DFT-PBEsol run on MoZrSi [Pnma, #62] finished: volume = 16.5 Å3/atom
DFT (r2SCAN) run on TiS [P63/mmc], Cu substituting for Ti, 1 in 18 finished: density of states within about 0.4 eV of the Fermi energy = 0.655 states/eV per atom
MS2 run on Sn₂Ca₂Se₃S [I4/mmm, #139] (remark: doubtful: it includes the strain energy of another functional's geometry) finished: E_mix (ref. CaSnS₂ and CaSnSe₂, both P4/mmm) = 2.146 meV per atom
r2SCAN+rVV10+SOC run on In₄Sb₃Se [I4̄2m, #121] finished: density of states within about 0.4 eV of the Fermi energy = 0.296 states/eV per atom
hybrid DFT (HSE06) run on VPt5Ni6 [Immm], neutral Ni vacancy (next to 4 Ni, 6 Pt and 2 V), 36-atom cell, from the pure elements (remark: doubtful: it includes the strain energy of another functional's geometry) finished: formation energy = 1.00 eV
DFT-PBEsol run on ε-SnCu₃ [Pmmn, #59] finished: volume = 13.8 Å3/atom; vs experiment: volume 14.05 Å³/atom (diffraction)
v2-sregTM run on InZnHf₂, (110) slab, around 8 angstroms thick, outermost indium swapped out for aluminum finished: density of states within about 0.2 eV of the Fermi energy = 0.912 states/eV per atom
hybrid DFT (HSE06) run on Ag₃Pt₁₃ [Amm2, #38] finished: density of states within about 0.4 eV of the Fermi energy = 0.854 states/eV per atom
DFT (r2SCAN) run on beta-TaBiO₄, Ge(Bi) center (site 2 of 2), substitution level 1/4 finished: substitution energy E_sub = 1.49 eV
DFT (LDA) run on ZnAlSbTe [R3m] finished: calculated E_gap = 0.98 eV
WC run on Mo₂W₃Nb [P4/mmm, #123], (101) facet, 12.0 Å thick layer finished: E_vac − EF = 3.64 eV
DFT (r2SCAN) run on AlGa₄Co₅ [P4/mmm, #123], (110) facet, 4.0 Å thick layer (remark: doubtful) finished: E_vac − EF = 4.59 eV